{"compound": "D022 Pd₃V", "system": "+2% biaxial strain in the (001) plane", "method": "DFT-HSE06", "remark": "doubtful: the cells may be in different spin or electronic states, so their differences needn't come from the stated change", "total magnetic moment per atom [μB/atom]": 0.65}
{"compound": "MgAuCuGa", "space_group": "F-43m", "method": "DFT-HSE06", "minimum optical phonon frequency ω_min at the Γ point (imaginary modes negative) [1/cm]": 79.93}
{"compound": "Ba3Pb2SnS6", "space_group": "C2", "method": "PET-MAD-S 1.6 (machine-learned potential)", "volume per atom [Å3/atom]": 30.2}
{"compound": "fluorite-type nickel disilicide", "method": "optB88-vdW", "volume per atom [Å3/atom]": 13.6, "lab value": "volume 13.17 Å³/atom (diffraction)"}